Crystal	Symmetry	Case	experimental value	Theory	Remark	Result
second intermediate in the aqueous cleavage of the Sn-O bond of Sn(OH)3-OSi(OH)3 (a cluster model of a silicate of Sn) by HF2⁻	-	3 further explicit waters, etchant at 1 mol/L, a path on which the metal first binds the new group; at this point: with the bond whole and a new group other than water on the metal	-	B3LYP-D4/C-PCM	-	interatomic distance r(Sn-O) for the bond to the departing group 2.029 Å
bare W(110) surface	-	Si atom (in C6H17N3Si; bonded to 3 N, and to 2 W of the surface) of reacted SiH(NMe2)3 (split into C6H18N3Si (on W) and H (on W)), coverage 0.88 × 10¹⁴ cm⁻²	-	PBEsol ΔSCF on r2SCAN+rVV10 geometries	not checked against measurements; other products may be lower	core-level Si 2p3/2 binding-energy shift (relative to Si bonded to H and 3 N in gaseous SiH(NMe2)3, after adding the adsorbate-free surface's work function) -0.03 eV
bare RuAl(110) surface	-	etch step SF6(g) → F (on 1 Al) + SF5 (on 2 Ru), where the SF5 is held only through its F, with no bond from its S to the surface (SF6 breaking its S-F bond), cell area 1.00 nm²	-	RPBE//r2SCAN+rVV10	not checked against measurements; its electronic state is in doubt; r2SCAN+rVV10's magnetism here may be an artefact	adsorption energy before reaction (negative if bound) 0.17 eV; reaction energy relative to the separated reactants -2.31 eV
Lu4B3C4	P-1	r2SCAN structure, axes a < b < c	-	HSE06 + Boltzmann transport with a constant mean free path	not checked against measurements	orbital MR (B ⊥ I, Bλ = 100 T nm, three-axis average) 1.1 %; orbital MR (B ⊥ I, Bλ = 1000 T nm, three-axis average) 41 %; longitudinal orbital magnetoresistance Δρ/ρ at Bℓ = 100 T nm, averaged over three axes 0.59 %; longitudinal orbital magnetoresistance Δρ/ρ at Bℓ = 1000 T nm, averaged over three axes 18 %
Cs₂AgAuCl₆	Fm3̄m, cubic	-	a = 10.45 Å (diffraction)	r2SCAN	without dispersion, so weakly bound layers or chains may lie too far apart	lattice constant a 10.298 Å
silicon dioxide	-	knocked-on oxygen atom, low-quartz structure, supercell of 180 atoms at 0 K, struck atom bound to 2 Si and launched along [0.1 0.09 -0.19 1], 54° from the vector to one of them, Si at forward distance 1.0 Å and lateral offset 1.3 Å	-	r2SCAN molecular dynamics	this method missed its lab check in oxides; from the kinematics of one head-on collision with a free atom	threshold H ion energy for any lasting displacement damage 67.3 eV; threshold He ion energy for any lasting displacement damage 23.4 eV; threshold B ion energy for any lasting displacement damage 15.6 eV; threshold F ion energy for any lasting displacement damage 15.1 eV; threshold Ar ion energy for any lasting displacement damage 18.4 eV; threshold As ion energy for any lasting displacement damage 25.9 eV
TiN	Fm-3m	Ru migration by the vacancy mechanism, on Ti's site, paired with a vacancy of Ti	-	optB86b-vdW on r2SCAN geometries	the same calculation in r2SCAN missed its lab check	activation energy for diffusion with a frozen-in vacancy concentration 3.35 eV
4H-silicon carbide	-	Hᵢ-C_Si, Si_h site, net magnetic moment 0 μB at q = +1 and 1 μB at q = 0, not the lowest-energy form but a metastable one at q = +1	-	HSE06	-	configuration coordinate displacement ΔQ for the +1/0 transition 0.58 amu^½ Å; max. atomic displacement, +1/0 0.05 Å
H₂S on the bare (110) surface of rutile TiO₂	-	not dissociated, surface concentration 0.87E14 cm-2	-	RPBE-D3//r2SCAN+rVV10	not checked against measurements; depends on the slab's thickness	binding energy to the surface (negative if bound) -0.68 eV
gas-phase ligand exchange Ru(C2H5)Cp(CO)2 + BH3 → RuHCp(CO)2 + BH2CH2CH3	-	-	-	ωB97M-V//ωB97X-D3(BJ)	-	transmission coefficient κ (Eckart tunneling, highest TS, 100 °C) 1; transmission coefficient κ (Eckart tunneling, highest TS, 200 °C) 1; transmission coefficient κ (Eckart tunneling, highest TS, 300 °C) 1; transmission coefficient κ (Eckart tunneling, highest TS, 400 °C) 1
the reaction cyclo[CH2CH2CH2CH2CH2CH2CH2CH2]* → cyclo[CH2CH2CH2CH2CH2CH2CH2CH]* + H* on Rh(111)	-	-	-	RPBE//rev-vdW-DF2	the reactant is unbound in this method, so this means little	forward barrier Ea,fwd, referenced to the adsorbed reactant 0.92 eV
amorphous InZnO_x (In/Zn = 2/1)	-	In atom (bonded to 5 O; 3.65 Å from the defect) at an O vacancy holding one H (charge -1; as H on metal; the missing O was bonded to 3 In and 1 Zn; nearest metals Zn at 1.8 Å, In at 1.8 Å, In at 2.2 Å, Zn at 2.9 Å and In at 3.2 Å)	-	LAK on r2SCAN geometries	such values missed their lab check, which had only other elements; a learned potential made the glass; it may ionize in a larger cell; metals trap two of the electrons, and in HSE06 such forms are almost never as stable as charge +1	QCC C_Q for In-115 201 MHz
silicon	-	Hᵢ-In_Si, lowest-energy configuration for each charge state	-	r2SCAN	-	V_rel (q = 0) 18.8 Å3; minimum dE_f/dε over defect orientations for biaxial tensile strain in the (001) plane, charge state 0 -150 meV/%; maximum dE_f/dε over defect orientations for biaxial tensile strain in the (001) plane, charge state 0 -132 meV/%; strain derivative of the defect formation energy for uniaxial stress along [110] (tensile strain positive), charge state 0, minimum over defect orientations -78 meV/%; strain derivative of the defect formation energy for uniaxial stress along [110] (tensile strain positive), charge state 0, maximum over defect orientations -56 meV/%
non-crystalline In–Ga–Zn oxide with [In]:[Ga]:[Zn] = 2:1:1	-	O atom (neighbours Ga at 1.92 Å (which has 3 O), In at 2.15 Å (5 O), In at 2.23 Å (6 O), In at 2.39 Å (6 O); 3.2 Å from the defect) at an O vacancy (charge 0; the missing O was bonded to 1 In, 1 Ga and 1 Zn; nearest metals Ga at 1.5 Å, In at 1.9 Å, Zn at 2.5 Å, Ga at 3.4 Å and Zn at 3.5 Å)	-	r2SCAN	such values missed their lab check; a learned potential made the glass	electric quadrupole coupling constant C_Q of the O-17 nucleus 1.72 MHz; EFG asymmetry parameter η 0.46
isolated S⁰–Ar⁰ atom pair	-	ΔE = E_pair − ΣE_atom, lowest electronic state identified	-	scalar-relativistic ωB97M-V	not checked against measurements	V(r = 0.45 Å) 939.6 eV; V(r = 0.5 Å) 704.8 eV; V(r = 0.6 Å) 428.6 eV; V(r = 0.7 Å) 282.8 eV; V(r = 0.8 Å) 192.5 eV; V(r = 0.9 Å) 128.3 eV
Si dangling bond (backed by three Si) with added H near the interface of SiO2 on Si(001) (model 3)	-	distance from interface 2 into the Si: 0.9 Å	-	HISS	one site in one model; a lower structure may be missing; the same calculation in HSE06 missed its lab check	energy of the passivation reaction with respect to free H₂ molecules, for a Fermi level at the center of the Si bandgap (negative values exothermic) -1.17 eV
non-crystalline In–Ga–Zn oxide with [In]:[Ga]:[Zn] = 1:1:2	-	In atom (bonded to 6 O; to 5 O without the defect; 2.87 Å from the defect) at interstitial H (charge -1; as a hydroxyl; nearest metals Ga at 2.5 Å, Zn at 2.8 Å, In at 2.9 Å, Ga at 3.0 Å and Zn at 3.3 Å)	-	HSE06 on r2SCAN geometries	such values missed their lab check, which had only other elements; a learned potential made the glass; metals trap two of the electrons, and in HSE06 such forms are almost never as stable as charge +1; includes a lasting rearrangement of the glass	QCC C_Q for In-115 -214 MHz
aqueous cleavage of the Hf-O bond of Hf(OH)3-OTi(OH)3 (a cluster model of doped or mixed HfO2) by HF	-	extra explicit waters: 3, etchant: 1 M, path: new group binds to the metal first	-	r2SCAN-D4/SMD//B3LYP-D4	this method missed its lab check; includes the metal's uptake of water; the metal may hold too few waters; forms with a further bridge, which can be much lower, were left out	complexation free energy at 25 °C (reactant complex minus separated reactants) -58.5 kJ mol⁻¹; G_rel of the 1st TS (forming Hf–F bond, 25 °C, zero at separated reactants) -27.6 kJ mol⁻¹; Gibbs free energy at 25 °C of intermediate Int1 (after the metal binds a new ligand other than water, before bond cleavage) referenced to the infinitely separated reactants -93.6 kJ mol⁻¹; free energy of the hydrogen-transfer transition state TS2 with respect to the isolated reactants at 25 °C -53.3 kJ mol⁻¹; Gibbs free energy of the second intermediate (bond intact, new non-water ligand on the metal) relative to the separated reactants at 25 °C -70.1 kJ mol⁻¹; relative Gibbs energy of TS3 (Hf-O scission, 25 °C, separated reactants = 0) -29.5 kJ mol⁻¹
hcp-Ru STGB (112̄1)[11̄00] with Al solute	-	site of lowest segregation energy, one solute atom per 0.84 nm²	-	r2SCAN	-	smallest Al-Ru spacing around the Al solute 2.52 Å; QTAIM charge of the Al solute 2.03 e; Voronoi atomic volume of segregated Al 13.9 Å3
gas-phase ion-pair formation e⁻ + AsH2(OEt) → AsH(OEt)⁺ + H⁻ + e⁻	-	-	-	CCSD(T)//ωB97X-D3(BJ)	not checked against measurements	thermochemical reaction threshold ΔE(0 K) 10.03 eV
gas-phase dissociative ionization e⁻ + MoCl2(NCMe) → MoCl2⁺ + MeCN + 2 e⁻	-	NCMe: acetonitrile	-	r2SCAN-D4//ωB97X-D3(BJ)	not checked against measurements	thermochemical reaction threshold ΔE(0 K) 10.44 eV
amorphous In-Ga-Zn oxide (In:Ga:Zn = 3:1:2)	-	O atom (bonded to 2 In and 2 Zn at 1.96 to 2.16 Å), defect-free, quenched sample 4	-	HSE06 on r2SCAN geometries	such values missed their lab check; a learned potential made the glass	electric quadrupole coupling constant C_Q of the O-17 nucleus -1.00 MHz
β-silicon nitride	-	point defect Mg_Si, spin-polarized, total moment 2 μB at charge state 0 and 1 μB at charge state -1	-	HISS	-	configuration coordinate displacement ΔQ for the 0/-1 transition 1.14 amu^½ Å; max. atomic displacement, 0/-1 0.10 Å
reaction Mo((CH3)3CN)2(C2H5)Cl* → Mo((CH3)3CN)2(C2H4)Cl* + H* on Mo(110)	-	-	-	r2SCAN+rVV10//rev-vdW-DF2	this method puts whole depositions too far uphill; a bond is so stretched that an adsorbate may be little more than its pieces	ΔEr (each adsorbed species calculated separately) -0.85 eV
amorphous InGaZnO₄ quenched at 270 K/ps	-	O atom (neighbours Ga at 1.83 Å (which has 4 O), In at 2.10 Å (5 O), In at 2.30 Å (5 O)), defect-free, melt-quenched sample 3, broadened by 1 eV, energy scale aligned to the experimental peak of ZnO	-	r2SCAN with a full core hole	such values missed their lab check; a learned potential made the glass	O K-edge absorption threshold (taken at a cross-section of 0.25 Mb) 531.44 eV; spectral centroid Ec of the oxygen K-edge absorption in the range 528 to 548 eV 538.25 eV; X-ray absorption peak energy Ep (O K edge, 1st of 3 peaks) 533.1 eV; photon energy of O K-edge absorption peak 2 of 3 535.8 eV; hν at O K-edge XAS peak 3 of 3 539.0 eV
MoO₂(NH)(ad) → MoO₂N(ad) + H(ad) on β-Mo₂N(001) (Mo/N-terminated)	-	-	-	optB88-vdW//rev-vdW-DF2	this method puts whole depositions too far uphill	ΔEr (each adsorbed species calculated separately) 0.05 eV
an antiparallel bilayer of HfSe2 on ZrSe2 sliding from AbC AcB to AbC BaC stacking	-	sites lettered from the bottom, anions in capitals, strained to a common lattice	-	r2SCAN+rVV10	not checked against measurements	sliding barrier (out of AbC AcB stacking) 14.14 meV per unit cell; sliding barrier per area (out of AbC AcB stacking) 1.149 meV/Å²; sliding barrier (out of AbC BaC stacking) 11.93 meV per unit cell; peak interlayer shear stress (out of AbC AcB stacking) 259 MPa
bare C54-TiSi2(001)	-	reaction MoO2Cl2 → MoO2Cl* + Cl* at a full inhibitor layer of 3-hexyne (bound by hexyne → C6H9* + H*; 2.6 per nm²), less one molecule per cell,, 1.57 nm² cell, gas at 10 Pa	-	transition-state theory on optB88-vdW//r2SCAN+rVV10	not checked against measurements; its electronic state is in doubt; the slab has a lower form; with estimated vibrations	Arrhenius activation energy for reaction from the adsorbed state (400 °C) 1.23 eV; decadic logarithm of the rate coefficient in s⁻¹ for reaction out of the adsorbed state at 400 °C 4.0; lg(rf / s⁻¹) per site, reverse reaction excluded, T = 400 °C 3.8
AlEt3 adsorbed on Si0.5Ge0.5(100), with OH on each dimer's Si and H on its Ge, on alternate sides of the row	-	coverage 0.82 per nm², reacted: split into AlC4H11O (with OH from the surface, unbound) and C2H5 (on Si), 1 Al-C bond opened	-	ωB97M-V//r2SCAN+rVV10	not checked against measurements; one random arrangement of the alloy; counts from the monomer, though the vapour can be largely dimers; other products may be lower	adsorption energy of the reacted state relative to the gas-phase molecule (negative if exothermic) -1.71 eV
L12 YPd3	Pm-3m	r2SCAN structure	-	PBEsol + Boltzmann transport with a constant mean free path	the same calculation in r2SCAN missed its lab check	ordinary low-field Hall coefficient RH at 295 K (negative for electrons) 3.12 ×10⁻¹⁰ m³/C
a rearranged form of bare monoclinic HfO2(001), after adsorbing 2.8 HBr per nm²	-	1.05 nm² cell	-	RPBE//r2SCAN+rVV10	-	vacuum level shift relative to the unmodified surface, referenced to the electrostatic potential deep in the slab 0.24 eV
reaction BCl(PH₃)(g) + e⁻ → BCl(g) + PH₃⁺(g) + 2e⁻	-	-	-	B2GP-PLYP-D3(BJ)//ωB97X-D3(BJ)	not checked against measurements; a ground state's spin is unsure; the neutral has a lower form	thermochemical reaction threshold ΔE(0 K) 9.72 eV